Formula & Space group & Case & Functional & Remark & Result & lab value \\
\hline
Zn6Se5S & P31m & - & PBEsol & - & volume per atom 21.9 Å3/atom & - \\
Hf2Nb5 & R-3m & - & r2SCAN & - & DOS within ~0.2 eV of EF 1.394 states/eV per atom & - \\
CsLiZnTe2 & P3m1 & - & r2SCAN & without LO-TO splitting & highest Γ-point phonon frequency 323 cm^-1 & - \\
MoNi & Pmma & on the lattice of MoIr & MS1 & - & theoretical bandgap energy 0.00 eV & - \\
VGeAs & I4mm & - & HSEsol & - & theoretical bandgap energy 0.00 eV & - \\
LN-type ZnSnO3 & - & - & r2SCANh & - & theoretical bandgap energy 2.91 eV & band gap 3.4 eV \\
CdAlGaSe3Te & P1 & +3% biaxial strain in the (100) plane, other dimensions held & PBEsol & - & E_strain 12.30 meV per atom; mean in-plane stress σ∥ (positive = tensile) 2.272 GPa & - \\
MgSnO3 & Pnma & - & SevenNet-l3i5 (machine-learned potential) & - & volume per atom 11.4 Å3/atom & - \\
Pb6S5Te & C2/m & - & rev-vdW-DF2 & - & formation energy per atom -0.66 eV per atom & - \\
ordered Sc0.75Al0.25N & Pm-3m & -1.5% uniaxial strain along [001] & B3LYP & - & theoretical bandgap energy 1.84 eV & - \\
Na2AuF & R-3m & - & PBEsol & - & wavenumber of the lowest-lying optical phonon at the Brillouin zone centre (negative if imaginary) 61.81 cm^-1 & - \\
Sn3As2Se3S3 & P1 & - & HSE06 & - & formation energy per atom -0.23 eV per atom & - \\
Pd5Sn & C2/m & +1.5% biaxial strain in the (010) plane & PBEsol & - & DOS within ~0.2 eV of EF 0.736 states/eV per atom; E_strain 3.520 meV per atom; mean in-plane stress σ∥ (positive = tensile) 2.187 GPa & - \\
ZrRhAl2 & P4/mmm & - & SCAN+rVV10 & - & DOS within ~0.2 eV of EF 0.586 states/eV per atom; average band velocity magnitude at EF 4.557 10⁵ m/s & - \\
MoSiGe & P3_212 & at 9 GPa & HSE06 & - & theoretical Eg (direct) 1.018 eV & - \\
CoCu2Pd2 & P3m1 & at 16 GPa & HISS & - & DOS within ~0.2 eV of EF 0.230 states/eV per atom; spin polarization near EF -24.37 %; largest on-site spin moment 2.145 μ_B & - \\
CaIrGaSi & R3m & - & HSE06 & - & DOS within ~0.2 eV of EF 0.410 states/eV per atom; average band velocity magnitude at EF 7.396 10⁵ m/s & - \\
RbNbO3 & P4mm & - & PET-OMat-S (machine-learned potential) & - & volume per atom 17.3 Å3/atom & RbNbO3 (P-1): volume 17.24 Å³/atom (diffraction) \\
Pb3Sn2Se5 & R-3m & - & HISS & - & volume per atom 28.3 Å3/atom & - \\
KGeAs & P63mc & - & PBEsol & without LO-TO splitting & highest Γ-point phonon frequency 262 cm^-1 & - \\
CrCo2Ga & I4/mmm & - & PBEsol & - & magnetic moment 0.75 μB per atom & CrCo2Ga (Fm-3m): saturation moment per atom 0.752 μB (spontaneous moment from magnetization) \\
LaYTl2Te2S2 & P2/m & - & PBEsol & - & formation energy per atom -1.20 eV per atom & - \\
ScTlGeCl6 & P312 & - & LDA & doubtful & average electron effective mass 2.67 m₀ & - \\
KAlSe2 & R-3m & - & PBEsol & - & bulk modulus K 48 GPa & - \\
CaNiGe & P4/nmm & - & r2SCAN & - & wavenumber of the lowest-lying optical phonon at the Brillouin zone centre (negative if imaginary) 74.96 cm^-1 & - \\
Mg2GeSe4 & Fd-3m & - & rSCAN & - & volume per atom 23.0 Å3/atom & - \\
LiOsF6 & P312 & - & PBEsol & doubtful: two programs disagree under PBEsol & largest on-site spin moment 1.586 μ_B & - \\
LuTaO4 & P2/c & +2.4% uniaxial strain along [010], other dimensions held & r2SCAN+rVV10 & - & theoretical bandgap energy 4.86 eV & - \\
ZrAg5Ga & P4/mmm & on the lattice of ZrPd5Ga & r2SCAN & - & average nearest-neighbor distance 2.593 Å; Ag-site bond distance averaged over the first neighbor shell 2.800 Å & - \\
NaLi2MoF6 & R-3 & -3% uniaxial strain along [0001] & optB88-vdW & - & magnetic moment 0.30 μB per atom & - \\
MgSi2 & R-3m & - & LDA & - & formation energy per atom 0.00 eV per atom & - \\
Ta2NiAl3 & R-3m & - & PBEsol & - & formation energy per atom -0.46 eV per atom & - \\